Compound & Symmetry & Case & Theory & Result & measured \\
\hline
RuZr16Pb15O48(10-1) surface & P1 & - & DFT-r2SCAN & surface energy 0.85 J/m2 & - \\
Heusler Co2MnGa & Fm-3m & - & DFT-r2SCAN & formation energy -0.22 eV/atom & formation enthalpy = -120 kJ/mol (powder, 298 K, high-temperature direct synthesis calorimetry) \\
NaTi2SbO6 & P4mm & - & DFT-r2SCAN & shear modulus 38 GPa; Young's modulus 95 GPa & - \\
Cd4Te3Se & Pmm2 & - & DFT-r2SCAN & formation energy -0.61 eV/atom & - \\
La2Co3 & Cmce & - & DFT-r2SCAN & volume 20.0 Å³/atom & volume = 19.59 Å³/atom (diffraction) \\
rock-salt scandium monoantimonide & Fm-3m & - & r2SCAN+rVV10 & elongation of the equilibrium shape 1; flatness of the equilibrium shape 1; share of the equilibrium shape on its main form of face 100 %; mean surface energy of the equilibrium shape 0.751 J/m²; formation energy of a 5 nm particle -0.955 eV per atom; sphericity of the equilibrium shape 0.81 & - \\
Y2Cd3In3 & Pmmm & - & DFT-PBEsol & formation energy -0.43 eV/atom & - \\
BeBaSiO4 & Cm & - & DFT-r2SCAN & shear modulus 34 GPa; Young's modulus 91 GPa & - \\
Al9Co2(102) surface & P21/c & without spin polarization & DFT-r2SCAN & surface energy 1.54 J/m2 & - \\
MoHf4C3N2 & R-3m & - & DFT-r2SCAN & magnetic moment 0.00 μB/atom & - \\
cryolite-type trisodium yttrium hexafluoride & - & - & DFT-HSE06 & calculated band gap 8.98 eV & - \\
RuLaBa2O6 & C2/m & - & SCAN & magnetic moment 0.00 μB/atom & - \\
GaSc15Sr16O40 & Cm & - & DFT-r2SCAN & magnetic moment 0.00 μB/atom & - \\
monoclinic bismuth chromite & - & - & r2SCAN+rVV10 & density 8.77 g/cm³; energy above competing phases 8 meV/atom; cohesive energy 4.88 eV/atom & density = 8.715 g/cm³ (perovskite, from unit-cell volume) \\
alarsite (aluminium arsenate) & - & - & the study of doping limits (r2SCAN, against HSE06's band edges) & p-type doping limit above the valence-band top 1.41 eV & - \\
Hf4NdLa3O14 & R-3m & - & DFT-r2SCAN & density 8.02 g/cm³; energy above competing phases 0 meV/atom & - \\